How well do first-principles methods describe ScTlSe2 (R-3m)?

Lattice constant c. Calculations give 22.76 Å with PBEsol, 23.16 Å with HSE06 and 23.13 Å with r2SCAN. In the lab it is 23.194 Å (powder).

Lattice constant a. Calculations give 3.962 Å with HSE06, 3.962 Å with r2SCAN and 3.901 Å with PBEsol. Experiment gives 3.937 Å (powder).